DFT results

| formula | symmetry | case | method | remark | result | measured |
|---|---|---|---|---|---|---|
| CrB4 (chromium tetraboride) | Immm, No. 71 | +1.6% (001) biaxial strain | r2SCAN | - | density of states within about 0.2 eV of the Fermi energy 0.126 states/eV per atom; E_strain 7.473 meV/atom; mean in-plane stress (negative in compression) 9.739 GPa | - |
| ScSrBaAsO6 | F-43m, No. 216 | - | GW (G₀W₀@r2SCAN) | - | calculated bandgap energy 5.59 eV | - |
| MoVW2 | Fm-3m, No. 225 | - | TPSS | - | density of states within about 0.2 eV of the Fermi energy 0.461 states/eV per atom; mean Fermi velocity ⟨vF⟩ 6.838 10⁵ m/s | - |
| CO2 (carbon dioxide) | C2221, No. 20 | - | WC | - | calculated smallest valence-to-conduction band gap at the same k-point 6.996 eV | - |
| ZrHf2S6 | P-31m, No. 162 | - | LDA | - | calculated bandgap energy 0.85 eV | - |
| Ga2Mg6Ca3Sr | R3m, No. 160 | - | HSE06 | - | average volume per atom 26.9 Å³ per atom | - |
| Tl7InS4 | P3m1 | - | PET-MAD-S 1.6 (machine-learned potential) | - | incompressibility 19 GPa | - |
| GaZr3 | P63/mmc, No. 194 | - | PBEsol | - | average volume per atom 19.9 Å³ per atom | - |
| RuSrP | P4/nmm, No. 129 | - | LDA | doubtful: it includes the strain energy of another functional's geometry | formation enthalpy -0.87 eV atom⁻¹ | - |
| Sn3CdO4 | Amm2, No. 38 | +1% (001) biaxial strain | PBEsol+D3(BJ) | - | density of states within about 0.2 eV of the Fermi energy 0.063 states/eV per atom | - |
| rock-salt zirconium(III) nitride | Fm-3m, No. 225 | +2.4% axial strain in the [001] direction | HSEsol | - | calculated bandgap energy 0.00 eV | unstrained ZrN (Fm-3m): band gap 0 eV (a metal, no gap) |
| Ga2LuYTe6 | Cm, No. 8 | - | HSE06+D3(BJ) | - | average volume per atom 31.6 Å³ per atom | - |
| MgS (magnesium monosulfide) | P42/mnm, No. 136 | at a pressure of 2 GPa | r2SCAN | - | cell length a 6.695 Å; lattice constant c 4.054 Å; theoretical density 2.061 g cm⁻³; ⟨dNN⟩ 2.400 Å; d_min(S–first shell) 2.400 Å; maximum first-shell S–neighbour separation r_max 2.441 Å | MgS (Fm-3m) at ambient pressure: density 2.68 g/cm³ (pycnometry) |
| GaTa3 | P4/mmm, No. 123 | - | r2SCAN+SOC | - | formation enthalpy -0.19 eV atom⁻¹ | - |
| Cd2MgTe3 | Cmc21, No. 36 | -2.25% axial strain in the [001] direction | DSH | - | calculated smallest valence-to-conduction band gap at the same k-point 2.597 eV | - |
| In2Ag2SeTe3 | C2, No. 5 | - | HSEsol | - | electron effective mass m* 0.08 m0 | - |
| AlGa2InP4 | P-42m, No. 111 | at the lattice parameters of InGa2AlAs4 | DD-RSH-CAM | - | calculated smallest valence-to-conduction band gap at the same k-point 1.655 eV | - |
| Sc4CS3 | Cmmm, No. 65 | - | PBEsol | - | elastic Debye temperature θD 614.7 K | - |
| AlIrTa | P-62m, No. 189 | - | PBEsol | - | room-temperature resistivity 57.2 μΩ-cm | - |
| Ru3Rh2Al5 | P2/m | on the lattice of Ru3Ni2Al5 | r2SCAN | - | density of states within about 0.2 eV of the Fermi energy 0.509 states/eV per atom | - |
| HfLi2Sr2Se5 | C2/m, No. 12 | -1.5% (001) biaxial strain, out-of-plane dimension fixed | PBEsol | - | E_strain 4.073 meV/atom; mean in-plane stress (negative in compression) -1.911 GPa | - |
| Hg3PbSeTe3 | R3m, No. 160 | - | PBEsol | without LO-TO splitting | maximum zone-center phonon frequency (no LO-TO splitting) 150 cm^-1 | - |
| MgCd6Se3Te4 | R3m, No. 160 | - | PBEsol | - | single-crystal elastic constant C33 71.32 GPa; single-crystal elastic constant C44 12.22 GPa; Hill-averaged Poisson ratio 0.355; longitudinal wave speed cL in a polycrystal 3.393 km s⁻¹; transverse sound velocity vt of the polycrystalline aggregate 1.609 km s⁻¹; elastic Debye temperature θD 171.0 K | - |
| fergusonite lutetium orthoniobate | - | - | HSE06 | - | calculated bandgap energy 5.23 eV | - |